Simulation summary

At the GGA-PBEsol level, MgKCsSe₂ (No. 115) shows a lattice constant a of 4.844 Å, a lattice constant c of 7.143 Å, a density of 3.510 g/cm³ and a mean distance to the nearest neighbour of 2.978 Å.

At the LDA (VWN) level, cubic zirconium nitride (remark: doubtful) shows a mean Fermi velocity of 10.35 10⁵ m/s.

At the LDA level, PdRb₂C₂ (No. 164) shows a mean electron effective mass of 0.41 electron masses.

At the LDA level, ReV₃S₄Se₄ (No. 187) shows a density of states within about 0.4 eV of the Fermi level of 0.699 states/eV per atom, a spin polarisation near the Fermi level of -3.41 % and a largest spin moment on one atom of 0.538 μB.

According to GGA-PBE, TlNi₂Fe₆Lu₃ (No. 194) has a volume of 15.7 Å³ per atom.

According to GGA-PBE, cubic perovskite rubidium lead bromide has a formation energy of -1.34 eV per atom.

At the optB86b-vdW level, Ni₅Pd₃CoFe₃ (No. 25) shows a formation energy of -0.03 eV per atom.

At the GGA-PBE level, AlFe₂Ru₄B₂ (No. 123) shows a formation energy of -0.28 eV per atom.

According to PBE+D3(BJ), Ga₂TeSe (No. 164) (+3.6% biaxial strain in the (0001) plane, other dimensions held) has a calculated band gap of 0.00 eV. In the lab, GaTe0.5Se0.5 (alloy, monoclinic, C2/m) shows a band gap of 1.8 eV (nanostructure, photoluminescence).

At the GGA-PBE level, cesium hexabromoselenate (Cs₂SeBr₆) (No. 225) shows a calculated band gap of 1.90 eV.

According to GGA-PBEsol, Ga (Cmce) (remark: without LO-TO splitting) has a highest zone-center phonon frequency of 237 cm⁻¹. Experimentally, it has a highest zone-centre phonon of 246 cm⁻¹ (Raman scattering).

At the GGA-PBE level, Mg2Ti3O8 (P63mc) shows a calculated band gap of 2.70 eV.